stishovite (SiO2) (P42/mnm), +1.2% uniaxial strain along [110]; r²SCAN; static dielectric constant 11; vs expt.: unstrained SiO2 (amorphous, vitreous silica): static permittivity = 3.8 (293 K)
AlGaO6Sc2 (P-6m2), -2% biaxial strain in the (0001) plane; PBEsol; average electron effective mass 0.60 m0
HfMoN2 (C2/m); PBEsol; cell parameter a 12.46 Å; lattice parameter b 2.985 Å; c 7.642 Å; density 11.70 g/cm³; mean nearest-neighbour distance 2.185 Å; angle β between the conventional lattice vectors a and c 115.0 °
ordered In0.5Al0.5N (P3m1); r²SCAN+D4; calculated energy band gap 1.4 eV; vs expt.: In0.5Al0.5N (alloy, wurtzite, P63mc): optical gap = 2.56 eV (film, sputtered on sapphire, degenerate n-type 10^20-10^21 cm-3, Burstein-Moss shifted)
hexagonal GaInO3, -1.5% uniaxial strain along [0001]; LDA; calculated energy band gap 1.5 eV; vs expt.: unstrained GaInO3 (β-Ga2O3 type, C2/m): band gap = 3.3 eV (approximate)
Bi2GeTe4 (R-3m); B3LYP; calculated energy band gap 1.3 eV; vs expt.: band gap = 0.2 eV (0 K)
Al2O6PbZr (P4/mmm), at 12 GPa; PBEsol; average volume per atom 10 A^3/atom
1T-HfS2, -1% biaxial strain in the (0001) plane; PBE+D3(BJ); cell parameter a 3.569 Å; c 5.768 Å; density 6.331 g/cm³; mean nearest-neighbour distance 2.534 Å; shortest Hf–neighbor distance in the first coordination shell 2.534 Å; d_max from Hf to its first coordination shell 2.534 Å; vs expt.: unstrained HfS2 (P-3m1): density = 6.03 g/cm³; unstrained HfS2 (hexagonal, P-3m1): a = 3.64 Å
CGeSiSn (P3m1); rev-vdW-DF2; E_f 0.4 eV per atom
AlLa2O6Sc (C2/m); mBJ (remark: doubtful); average electron effective mass 1.40 m0
Sr3HfMn2O9 (P4mm), -0.75% biaxial strain in the (001) plane; r²SCAN; calculated energy band gap 0.0 eV
CsErSe4 (P4/nbm), +1.6% uniaxial strain along [001]; PBEsol (remark: not the ground state); calculated energy band gap 0.0 eV
Nb3O8Ti (C2/m); LDA; density of states within about 0.4 eV of the Fermi energy 0.550 states/eV per atom
BGaP2 (P3m1), +0.8% biaxial strain in the (0001) plane; PET-OMat-S (machine-learned potential); average volume per atom 16 A^3/atom
HfN3TiZr (P3m1), +1.6% biaxial strain in the (0001) plane; r²SCAN; lattice strain Δd/d_0 of the (0001) planes -1.188 %
AlPS2Te2 (C2); PBE+D3; E_f -0.3 eV per atom
Mo2SSe2Te (P21/m), +2.4% biaxial strain in the (001) plane, other dimensions held; r²SCAN+D3(BJ); mean nearest-neighbour distance 2.509 Å; shortest Te–neighbor distance in the first coordination shell 2.727 Å; d_max from Te to its first coordination shell 2.736 Å
zincblende BN; MS2; calculated energy band gap 5.0 eV; vs expt.: band gap = 6.0 eV (cubic (zincblende), indirect)
C (Ia-3); LDA; structural energy difference relative to the R-3 form -127.7 meV per atom
MoO8SnTe (P3m1); PBE (remark: doubtful); m_h* (harmonic average over directions) 3.346 m0
La2SSe2 (P-6m2), +1.2% biaxial strain in the (10-10) plane; r²SCAN; energy difference ΔE with respect to the unstrained lattice 2.000 meV per atom; average in-plane stress (σ_xx + σ_yy)/2 (tensile > 0) 0.794 GPa
HfGe3O8 (C2/m); HSE06; calculated energy band gap 3.8 eV
Sb2Se2Te (R3m), +2% biaxial strain in the (0001) plane; HSE06 (remark: doubtful: the step to a band edge, which was taken from another method's bands, may not hold here); calculated lowest direct bandgap 0.151 eV
PtS4Ta (P2/m); PET-OMAD-S (machine-learned potential) (remark: doubtful: it includes the strain energy of another functional's geometry); E_f -0.6 eV per atom
CoGe4Ni2Pd (Pm); SevenNet-0 (machine-learned potential); min. optical phonon freq. at Γ (imag. as negative) 69.25 1/cm
C3Pb (P-4m2), on the lattice of SnC3; TPSS; density of states within about 0.2 eV of the Fermi energy 0.056 states/eV per atom
Co6Ge6Mg (P6/mmm), -3% biaxial strain in the (0001) plane; PET-OMAD-S (machine-learned potential); average volume per atom 12 A^3/atom; vs expt.: unstrained Co6Ge6Mg (P6/mmm): volume = 13.27 Å³/atom (diffraction)
ordered In0.2Al0.8N (R-3m); PBEsol (remark: doubtful); m_h* (harmonic average over directions) 0.644 m0
FeO8RbS2 (P-3m1); PBE+U; total magnetic moment per atom 0.0 Bohr magnetons per atom
O6V2Zn (C2); r²SCAN (remark: doubtful: this method may have relaxed the cell to another structure than the given one); m_h* (harmonic average over directions) 2.231 m0
L21 MnNi2Sn, +0.8% biaxial strain in the (111) plane; BLYP; density of states within about 0.2 eV of the Fermi energy 0.652 states/eV per atom; ⟨v_F⟩ 4.395 10⁵ m/s; spin polarization around the Fermi energy -29.25 %; largest on-site spin moment 3.575 μ_B
Cl2Fe (R-3m); rev-vdW-DF2; average volume per atom 20 A^3/atom; vs expt.: volume = 21.91 Å³/atom (diffraction)